ordered Ga0.125Al0.875 (R-3m) by PET-OMAD-S (machine-learned potential) -> volume 16.3 Å³ per atom
cubic sodium metatantalate (Pm-3m), at p = 16 GPa by r²SCAN+D3(BJ)-ATM+SOC -> volume 11.4 Å³ per atom; vs lab value: NaTaO3 (Pm-3m) at ambient pressure: volume = 12.15 Å³/atom (diffraction)
B1 Ga1 P2 (P3m1), +1% strain applied along the [0001] axis by revPBE -> volume 16.7 Å³ per atom
Mn2SbPb (P-6m2) by PET-OMat-S (machine-learned potential) -> volume 21.6 Å³ per atom
vanadium tin selenide VSnSe4 (P3m1), at p = 1.5 GPa by PBE+D3(BJ) -> volume 21.8 Å³ per atom
As3 Ga1 In4 P2 (Imm2), (100)-plane biaxial strain: +1% by MACE-MPA-0 (machine-learned potential) -> volume 27.6 Å³ per atom
Ge1 S2 Sb2 Te2 (R3m), at p = 2 GPa by rev-vdW-DF2 -> volume 25.1 Å³ per atom
ruthenium cobalt silicide RuCo3Si4 (R3), (0001)-plane biaxial strain: +3% by GGA-PBE -> volume 12.0 Å³ per atom
BP (P63/mmc) by DFT-LDA -> volume 15.4 Å³ per atom; vs lab value: BP (F-43m): volume = 11.77 Å³/atom (diffraction)
Li2VNbO6 (R3) by WC -> volume 10.1 Å³ per atom
PdSn4 (Ccce), -0.75% biaxial strain in the (100) plane by PET-OMat-S (machine-learned potential) -> volume 24.7 Å³ per atom; vs lab value: unstrained PdSn4 (Ccce): volume = 23.55 Å³/atom (diffraction)
hafnium vanadium oxide HfVO4 (Cmmm), +0.75% strain applied along the [001] axis by PET-OMat-S (machine-learned potential) -> volume 11.6 Å³ per atom
2H-zinc monoselenide by GGA-PBE -> volume 23.6 Å³ per atom; vs lab value: volume = 22.39 Å³/atom (diffraction)
As1 P3 Sn2 Zn2 (C2), (010)-plane biaxial strain: -1% by GGA-PBEsol -> volume 22.7 Å³ per atom
Au-Ga compound AuGa (Pnma) by GGA-PBEsol -> volume 17.4 Å³ per atom; vs lab value: volume = 17.14 Å³/atom (diffraction)
Ta3AlC2 (P63/mmc) by SevenNet-l3i5 (machine-learned potential) -> volume 13.4 Å³ per atom; vs lab value: volume = 13.32 Å³/atom (293 K, diffraction)
In2GaAlO6 (Cm) by SevenNet-0 (machine-learned potential) -> volume 12.1 Å³ per atom
Ni4GeSi3 (Amm2), +0.75% biaxial strain in the (001) plane by GFN1-xTB (tight binding) -> volume 13.5 Å³ per atom
Nb4AsP3 (C2), +0.75% biaxial strain in the (010) plane by PET-MAD-S 1.6 (machine-learned potential) -> volume 16.5 Å³ per atom
carborundum (P63mc), (0001)-plane biaxial strain: +0.8% by Tersoff (force field) -> volume 10.2 Å³ per atom; vs lab value: unstrained SiC (R3m): volume = 10.34 Å³/atom (diffraction)
Co-Pd-Ni compound CoPdNi2 (C2/m), +2% strain applied along the [100] axis by GGA-PBE -> volume 12.3 Å³ per atom
MgZn2O3 (P3m1), +1.5% biaxial strain in the (0001) plane by PET-OMat-S (machine-learned potential) -> volume 12.5 Å³ per atom
tin chloride SnCl3 (P-31m) by DFT-LDA -> volume 25.2 Å³ per atom
Ag2 Ge1 S4 Zn1 (I-4) by PET-OMat-S (machine-learned potential) -> volume 22.1 Å³ per atom
Ge1 Mo1 Si3 Zr1 (Amm2), -1.5% strain applied along the [100] axis by PET-OMAD-S (machine-learned potential) -> volume 14.9 Å³ per atom
Mo-Mn-Fe compound Mo2MnFe (P4/mmm) by MACE-MPA-0 (machine-learned potential) -> volume 13.4 Å³ per atom
indium sodium oxide In3Na5O4 (I4/mmm) by SevenNet-0 (machine-learned potential) -> volume 17.8 Å³ per atom
vanadium(IV) sulfide (P-3m1) by rev-vdW-DF2 -> volume 16.8 Å³ per atom
scandium indium nitride Sc2InN3 (Immm), -2.4% strain applied along the [100] axis by GGA-PBE -> volume 11.8 Å³ per atom
titanyl fluoride (P4/mmm), at p = 1.5 GPa by GGA-PBE -> volume 14.2 Å³ per atom
Al1 As2 Cl2 Nb1 (P2/m) by r²SCAN+D3(BJ) -> volume 20.7 Å³ per atom
zinc mercury telluride Zn2HgTe3 (Imm2) by GGA-PBE -> volume 31.8 Å³ per atom